Within PBEsol, rhombohedral Cd3MgSeTe3 (No. 160) is found to have a formation energy from the elements of -0.55 eV per atom.
Within HSE06, tetragonal Al3Cr (No. 139) is found to have a mean atomic volume of 15.2 Å^3/atom.
Ru13Ir3 (P4/mmm) was studied in r2SCAN, where its formation energy from the elements equals 0.42 eV per atom.
Ga3Al4P6N (R3m) was studied in PET-MAD-S 1.6 (machine-learned potential), where its formation energy from the elements equals -0.55 eV per atom.
Within HSE06, Y4Co2Sn5 (C2/m) (+1% biaxial strain in the (010) plane, other dimensions held) is found to have a theoretical electronic band gap of 0.00 eV.
Within HSE06+D3(BJ), monoclinic V2PtS6 (No. 12) is found to have a theoretical electronic band gap of 0.00 eV.
Within PBEsol, cubic CaIn2Ge (No. 225) (remark: without LO-TO splitting) is found to have a highest-frequency Γ mode without LO–TO splitting of 168 cm^-1.
orthorhombic SeO2Cl2 (No. 43) was studied in r²SCAN+D3(BJ), where its lattice parameter along the a axis equals 10.19 Å, its b equals 14.55 Å, its cell length c equals 6.045 Å, its density ρ equals 2.695 g cm⁻³, its mean nearest-neighbour (NN) spacing equals 1.824 Å and its smallest first-neighbour distance of selenium equals 1.604 Å.
Within PET-OMAD-S (machine-learned potential), L12 Pt3Ti (No. 221) (-1% strain applied along the [001] axis) is found to have a mean atomic volume of 14.8 Å^3/atom. Experiment gives unstrained Pt3Ti (Pm-3m) a volume of 14.80 Å³/atom (diffraction).
triclinic C6H10Cl4N4Pt (No. 2) (at 1 GPa) was studied in r²SCAN+rVV10, where its mean atomic volume equals 11.5 Å^3/atom. When C6H10Cl4N4Pt (P-1) at ambient pressure is measured, the volume is 12.15 Å³/atom (293 K, diffraction).
Within PBEsol, hexagonal Fe3Cr (No. 187) (remark: doubtful) is found to have an energy relative to the R-3m phase of 8.61 meV atom⁻¹.
Within PBEsol, Ca2CoCuO4 (Immm) (Immm order with 50% unlike pairs) is found to have a mean density of states in a window of roughly ±0.4 eV centred on EF of 0.606 states/eV per atom, an electron spin polarization in an energy window around EF of -48.20 %, a maximum site-projected spin moment of 2.308 Bohr magnetons and a ΔE relative to the Cmmm configuration of -31.54 meV atom⁻¹.